Calculated properties

## Mg4AlGa3As4O4 in P1
HSE06 results
directionally averaged hole effective mass (harmonic mean): 1.677 m_e
mixing energy relative to MgGaAsO and MgAlAsO in the Pca21 structure: 0.381 meV/atom

## zinc blende ZnTe, under 6 GPa
LDA results
calculated band gap Eg: 1.5 eV
observed: ZnTe (F-43m) at ambient pressure: band gap 2.26 eV

## CaLaPd2Sb2 in P-3m1, No. 164
LDA results
calculated band gap Eg: 0.0 eV

## LaYGa2 in P4/mmm, No. 123
WC results
average volume per atom: 24 Å^3/atom

## Ca2AuO2Br in R-3m
MACE-MPA-0 (machine-learned potential) results
elastic stiffness constant C44: 16.48 GPa
ν_VRH: 0.329
polycrystalline longitudinal elastic wave velocity vl: 4.066 km s⁻¹
transverse sound velocity vt of the polycrystalline aggregate: 2.054 km s⁻¹
θD^el: 250.8 K

## Ge4Se3S in Cm
BEEF-vdW results
calculated band gap Eg: 1.0 eV
observed: GeS0.25Se0.75 (alloy, Pnma): band gap 1.27 eV (nanostructure, diffuse reflectance)

## Heusler MnCo2Si
WC results
average DOS within approximately ±0.2 eV of the Fermi level: 0.309 states/eV per atom
mean carrier speed at the Fermi energy: 5.031 10⁵ m/s
electron spin polarization in an energy window around EF: 99.22 %
largest local magnetic moment (spin contribution): 2.879 μB
observed: ordered moment 3.57 μB (Heusler, for Mn)

## eta-AuSn4 in Ccce, No. 68, -1.6% (010) biaxial strain
SevenNet-l3i5 (machine-learned potential) results
average volume per atom: 26 Å^3/atom
observed: unstrained AuSn4 (Aea2): volume 24.84 Å³/atom (diffraction)

## NaYS2 in R3m
HSE06 results
calculated band gap Eg: 3.3 eV
observed: NaYS2 (R-3m): optical gap 4.01 eV (at room temperature, from photoluminescence excitation spectra, on an Eu-doped single crystal)

## In2Ga2As3Sb in Cmm2, No. 35
sX-LDA results
calculated band gap Eg: 0.2 eV

## In2SeCl4 in I4/mmm, No. 139
LDA results
me*: 0.70 m_e

## GaSH in P-6m2, No. 187
PBEsol results
average volume per atom: 12 Å^3/atom

## Zr2N2S in I4/mmm, No. 139
PBEsol results
remark: without LO-TO splitting
maximum zone-center phonon frequency (no LO-TO splitting): 625 cm^-1

## MgZnPb2As4 in I-4, No. 82, uniaxially strained by +2.4% along [100], zero transverse strain
PET-OMat-S (machine-learned potential) results
lowest zone-center optical phonon frequency (negative if imaginary): 47.19 cm^-1

## PbZn3Te4 in P-43m, No. 215
r2SCAN results
lowest zone-center optical phonon frequency (negative if imaginary): 34.92 cm^-1

## ZrAgCuSn in F-43m, No. 216
HSE06 results
formation enthalpy: -0.1 eV atom⁻¹

## LiAgIn2S4 in I-4, No. 82
AM05 results
formation enthalpy: -0.6 eV atom⁻¹

## VFeCoGa in F-43m, No. 216, -0.8% (001) biaxial strain
r2SCAN results
lowest zone-center optical phonon frequency (negative if imaginary): 211.6 cm^-1

## Mg3Te2S in Cc, No. 9, +0.75% (001) biaxial strain
r2SCAN results
average volume per atom: 30 Å^3/atom

## Ag2SnH6 in P-3m1, No. 164
PBEsol results
remark: without LO-TO splitting
maximum zone-center phonon frequency (no LO-TO splitting): 1699 cm^-1

## Ni2In in Fd-3m
r2SCAN results
average DOS within approximately ±0.2 eV of the Fermi level: 1.204 states/eV per atom
unscreened plasma energy averaged over polarisation directions: 4.325 eV
(ρλ)_avg over directions: 7.830 10⁻¹⁶ Ω m²

## Sn4SiGe5 in R3m, No. 160
PET-OMAD-S (machine-learned potential) results
Hill shear modulus: 23.67 GPa
Young's modulus E in the Hill approximation: 61.62 GPa
elastic stiffness constant C11: 83.95 GPa
elastic stiffness constant C12: 33.47 GPa
elastic stiffness constant C13: 33.17 GPa
elastic stiffness constant C33: 100.4 GPa

## CsRb2At3 in P-3m1, No. 164
HSE06 results
calculated band gap Eg: 3.9 eV

## ZnBeSe2 in I-42d, No. 122, +4.5% [110]/[001] shear strain
PBEsol results
calculated minimum direct band gap: 2.329 eV

## Nb2CSi in Imm2, No. 44
HSE03 results
average volume per atom: 13 Å^3/atom

## tetragonal SrTiO3 in I4/mcm, No. 140, uniaxially strained by +2% along [100], zero transverse strain
r2SCAN results
lowest zone-center optical phonon frequency (negative if imaginary): -160.7 cm^-1
relative permittivity εr (electronic contribution, averaged over directions): 5.676
n_avg (long-wavelength limit, mean over directions): 2.382
observed: unstrained SrTiO3 (Pm-3m): electronic permittivity 6.1 (refractive index squared); unstrained SrTiO3 (cubic, Pm-3m): refractive index 2.41 (298 K)

## GaAl2N3 in P4/nmm, No. 129, -2.4% (110) biaxial strain
r2SCAN results
lowest zone-center optical phonon frequency (negative if imaginary): 153.0 cm^-1
Tr(κL)/3 at room temperature: 26.47 W/m-K
lattice thermal conductivity perpendicular to the c axis at room temperature: 29.74 W/m-K
lattice contribution to the c-axis thermal conductivity at room temperature: 19.93 W/m-K
orientation-averaged phonon thermal conductivity at room temperature for isotopically pure material: 26.64 W/m-K

## NaPN2 in I-42d, on the lattice of CuPN2
r2SCAN results
calculated minimum direct band gap: 5.066 eV

## Ga2Al2BP5 in R3m, No. 160
HSE06 results
formation enthalpy: -0.4 eV atom⁻¹

## ZrVSe2Te2 in P2/m, No. 10
rVV10 results
net spin moment: 0.2 Bohr magnetons per atom

## Cu2Hg2Sc2TeS5 in P1, No. 1
HSE06 results
formation enthalpy: -0.9 eV atom⁻¹

## Al3GaN2As2 in Cmm2, No. 35
PBEsol results
average DOS within approximately ±0.4 eV of the Fermi level: 0.176 states/eV per atom